First-principles data

With HSE06, we obtain for the (11-20) surface of BaGeOsO6 (space group P312) (7.7 Å film) a computed electronic band gap of 2.21 eV.
Calculations on the (001) surface of PdNi2P (space group Cmcm) (6.5 Å film) with HSE06 yield a computed electronic band gap of 0.00 eV.
Experimentally, GeO2 (rutile, P42/mnm) has an optical gap of 5.35 eV (direct-allowed transition). Calculations on β-cristobalite-type germanium dioxide (space group I-42d) with GLLB-SC yield a computed electronic band gap of 6.94 eV.
Calculations on NbReSe4 (space group Pm) with HISS+SOC yield a computed electronic band gap of 1.08 eV.
With HSE06, we obtain for TiW2 (space group I4/mmm) a computed electronic band gap of 0.00 eV.
Calculations on Hf2Zr2S7Se (space group Cm) with HSE12 yield a computed electronic band gap of 1.86 eV.
With PBEsol, we obtain for NbMo3As6 (space group Cm) a computed electronic band gap of 0.00 eV.
With HSE12, we obtain for CuRu4Ni3 (space group P2/m) a computed electronic band gap of 0.00 eV.
Calculations on the (001) surface of Ag4TeO5 (space group I4/m) (7.8 Å film) with HSE06 yield a computed electronic band gap of 1.40 eV.
In the lab, bulk CePd2Si2 (I4/mmm) shows a band gap of 0 eV (a metal, no gap). With r²SCAN, we obtain for the (100) CePd2Si2 surface (space group I4/mmm) (4.1 Å thick film) a computed electronic band gap of 0.00 eV.
Calculations on the (11-20) surface of Cd2HgO3 (space group R-3m) (3.4 Å film) with HISS+SOC yield a computed electronic band gap of 3.31 eV.
Calculations on the (110) surface of Nb2VAu (space group P4/mmm) (4.6 Å film) with HSE06 yield a computed electronic band gap of 0.00 eV.
With HSE06, we obtain for the (100) Fe5Ga surface (space group Cmmm) (3.9 Å thick film) a computed electronic band gap of 0.00 eV.
Calculations on Mg2Cd2Zn4Te5Se3 (space group Pm) with GW (G₀W₀@r2SCAN) yield a computed electronic band gap of 1.92 eV.
With HSE06, we obtain for the (110) Ni4Si surface (space group I4/m) (3.8 Å thick film) a computed electronic band gap of 0.00 eV.
With N12, we obtain for a sheet of SnGeSe4 (space group C2/c) (2 layers) a computed electronic band gap of 0.33 eV.
With HISS+SOC, we obtain for the (110) surface of SrPtO3 (space group Cmcm) (12.2 Å film) a computed electronic band gap of 2.57 eV.
Calculations on the (0001) surface of AgCu2 (space group P3112) (13.0 Å film) with HSEsol yield a computed electronic band gap of 0.00 eV.
With r²SCAN, we obtain for the (11-20) surface of Ti2Fe3Sb2 (space group R3m) (8.3 Å film) (remark: doubtful: the gap is so narrow that the bands may be crossed or inverted) a computed electronic band gap of 0.05 eV.
Calculations on the (11-20) ZnReF6 surface (space group R-3) (7.8 Å thick film) with HISS yield a computed electronic band gap of 4.18 eV.
With PBEsol, we obtain for the (010) Ca3YZr2N6 surface (space group C2/m) (5.0 Å thick film) a computed electronic band gap of 0.00 eV.
With r²SCAN, we obtain for Rh2Pt (space group P-3m1) a computed electronic band gap of 0.00 eV.
Calculations on YBiC3N6 (space group R3c) with HSE06 yield a computed electronic band gap of 3.94 eV.
Calculations on the (11-20) Ac2S2Te surface (space group P-3m1) (9.7 Å thick film) with HISS yield a computed electronic band gap of 2.99 eV.
Calculations on Rh2WO6 (space group P42/mnm) with PBEsol yield a computed electronic band gap of 0.00 eV.
With HSE06, we obtain for the (001) Sc2NiAl4Si2 surface (space group I4/mmm) (9.3 Å thick film) a computed electronic band gap of 0.00 eV.
With HISS, we obtain for a freestanding sheet of Hf3VS2Se6 (space group Cm) (2-layer slab) a computed electronic band gap of 0.00 eV.
With HSE12, we obtain for La6AlSb2 (space group P-62m) a computed electronic band gap of 0.00 eV.
Calculations on the (100) MgCo2B2 surface (space group I4/mmm) (3.4 Å thick film) with AM05 yield a computed electronic band gap of 0.00 eV.
Calculations on the (010) AcCN2F surface (space group P2_1/m) (6.2 Å thick film) with HSE06 yield a computed electronic band gap of 4.45 eV.
Calculations on Pb4Sn2S2Te3Se (space group Amm2) with HSE06 (remark: doubtful: the cells may differ in a second way, such as a distortion that only some of them made, so their differences needn't come from the stated change) yield a computed electronic band gap of 1.02 eV.
With HSE06, we obtain for the (010) SnGeSi surface (space group Imma) (film thickness: 8.4 Å, termination: H) a computed electronic band gap of 0.80 eV.